compound & space group & system & experiment & method & remark & result \\
\hline
monoclinic Pd2NiPtGe4 (palladium nickel platinum germanide) & Pm, no. 6 & 1 + 1 superlattice & - & MACE-MPA-0 (machine-learned potential) & - & energy of formation -0.42 eV per atom \\
InSbTe3 & - & nanosheet, two layers, turned 180°, Te over a deeper Te & - & PBEsol+D3(BJ) & doubtful & work function 4.64 eV \\
trigonal Ca2Cs2Br3Cl3 & P-3m1, no. 164 & 2 + 2 superlattice & - & BLYP & - & mean electron mass 0.62 electron masses \\
Li2SrTa2O7 & I4/mmm & - & volume = 11.83 Å³/atom (diffraction) & SevenNet-0 (machine-learned potential) & - & volume 12.2 Å³ per atom \\
orthorhombic ordered Si0.5Ge0.5S2 & Pccm, no. 49 & 1 + 1 superlattice & - & MACE-MPA-0+D3(BJ) (machine-learned potential) & - & volume 24.6 Å³ per atom \\
rhombohedral ScInGa2O6 (scandium indium gallium oxide) & R3, no. 146 & 2 + 2 superlattice & - & SevenNet-l3i5 (machine-learned potential) & - & energy of formation -2.15 eV per atom \\
tetragonal BaNi2P2 (barium nickel phosphide) & I4/mmm, no. 139 & - & - & GGA-PBE & - & energy of formation -0.79 eV per atom \\
orthorhombic WGaB (tungsten gallium boride) & Cmcm, no. 63 & - & - & GGA-PBEsol & - & density of states within about 0.4 eV of the Fermi level 0.204 states/eV per atom \\
MnCoPdNi & Pmmm & - & - & SevenNet-l3i5 (machine-learned potential) & - & energy of formation -0.02 eV per atom \\
MnBi2Te4 & - & sheet, two layers, turned 180°, Te over Te & - & PBE+D3(BJ) & - & computed band gap 0.47 eV \\
monoclinic CdHg2Zn3S6 (cadmium mercury zinc sulfide) & Cm, no. 8 & - & - & GGA-PBE & - & volume 23.3 Å³ per atom \\
Pt2GeSi & Pmn21 & - & - & revPBE & doubtful: it includes the strain energy of another functional's geometry & energy of formation -0.53 eV per atom \\